{"compound": "Pt₄Zn₃Ga", "space_group": "#139", "method": "GGA-PBEsol", "elastic constant C33 [GPa]": 264.7, "elastic constant C44 [GPa]": 77.86, "Poisson's ratio (Hill average)": 0.336, "longitudinal speed of sound in a polycrystal [km/s]": 4.446, "transverse speed of sound in a polycrystal [km/s]": 2.209, "elastic Debye temperature [K]": 305.5}
{"compound": "Mg8ScPt6", "space_group": "R-3", "system": "neutral Pt vacancy, 30-atom cell", "method": "r²SCAN", "mean outward shift of the defect site's first shell of neighbours [Å]": 0.042, "largest shift of a host atom [Å]": 0.226}
{"compound": "Zr4H3F", "space_group": "I-42m", "method": "GGA-PBEsol", "density of states within about 0.4 eV of the Fermi level [states/eV per atom]": 0.512}
{"compound": "RbKHgTe", "space_group": "#216", "system": "strontium incorporated on the potassium sublattice, on 1 of 8 sublattice sites", "method": "GGA-PBEsol", "remark": "doubtful: the moment doesn't fit the electron count, so bands are partly filled on this k-mesh", "calculated widest gap near the Fermi level [eV]": 1.655, "calculated gap between filled and empty levels [eV]": 0.000}
{"compound": "SbGaS2Te", "space_group": "Cc", "method": "GGA-PBEsol", "remark": "doubtful", "mean electron effective mass [m_e]": 0.62}
{"compound": "ZrAgAl", "space_group": "#189", "system": "(101̄0) face, 11.7 Å thick layer", "method": "optPBE-vdW", "density of states within about 0.2 eV of the Fermi level [states/eV per atom]": 0.823}
{"compound": "Ruddlesden–Popper Sr₃Ti₂O₇", "space_group": "#139", "system": "lead incorporated on the titanium sublattice, on 1 of 4 sublattice sites", "method": "DSH", "calculated widest gap near the Fermi level [eV]": 4.617, "calculated gap between filled and empty levels [eV]": 4.617, "lab value": "undoped Sr3Ti2O7 (I4/mmm): band gap 3.14 eV (powder, UV-visible diffuse reflectance)"}
{"compound": "Ca₂Mn₂CuNiAs₄", "space_group": "#24", "method": "PET-OMat-S (machine-learned potential)", "transverse speed of sound in a polycrystal [km/s]": 1.992, "elastic Debye temperature [K]": 255.6}
{"compound": "Co₃Ag₂Al", "space_group": "#12", "system": "(100) face, 16.2 Å thick layer", "method": "SOGGA", "remark": "doubtful: the cells may differ in a second way, such as a distortion that only some of them made, so their differences needn't come from the stated change", "work function [eV]": 4.24}
{"compound": "TiVO₃", "space_group": "#161", "system": "magnesium incorporated on the vanadium sublattice, on 1 of 8 sublattice sites", "method": "GGA-PBEsol", "net spin moment of the cell [μB]": 3.001, "largest spin moment on one atom [μB]": 1.740}
{"compound": "Sr₂ZnNAs", "space_group": "#11", "system": "(100) face, 19.5 Å thick layer", "method": "PBEsol+U", "remark": "doubtful: it includes the strain energy of another functional's geometry", "surface energy [J/m2]": 0.63}
{"compound": "Sn2HgBi2", "space_group": "P-1", "system": "(001) surface, 17.2 Å film", "method": "r²SCAN", "work function [eV]": 4.18}